Simulation summary

crystal & space group & system & theory & remark & result & experimental value \\
\hline
SnCd2GeAs4 & Aem2 & - & PET-OMat-S (machine-learned potential) & - & formation energy per atom -0.07 eV per atom & - \\
AlIrTcTa & P-43m & - & r2SCAN meta-GGA & - & cell volume per atom 14.9 Å³/atom & - \\
FeCo4Pt8 & C2/m & at 8 GPa & HISS & - & magnetic moment per atom 1.14 μ_B/atom & - \\
Na3PS4 & Pmn21 & - & r2SCAN meta-GGA & - & cell volume per atom 25.6 Å³/atom & Na3PS4 (P-421c): volume = 21.44 Å³/atom (300 K, diffraction) \\
CuTlSe & P4/nmm & - & TPSS & doubtful: it includes the strain energy of another functional's geometry & formation energy per atom -0.21 eV per atom & formation enthalpy = -80.5 kJ/mol (298 K, EMF) \\
In2AuIrMg4 & P-6m2 & - & DFT (PBEsol) & - & stiffness matrix element C33 123.1 GPa; stiffness matrix element C44 29.10 GPa; Poisson's ratio (Hill) 0.333; longitudinal sound speed in the polycrystalline material 4.042 km s⁻¹; S-wave velocity of the polycrystalline material 2.023 km s⁻¹; θD^el 249.7 K & - \\
ordered TiI2.5Br0.5 & Amm2 & (001) plane strained biaxially by +3%, remaining dimensions unchanged & r²SCAN+D3(BJ) & - & average in-plane normal stress (+ tensile, − compressive) 1.207 GPa & - \\
WSnS3Se & R3m & - & rVV10 & - & density of states N(E) averaged over approximately EF ± 0.2 eV 0.126 states/eV per atom & - \\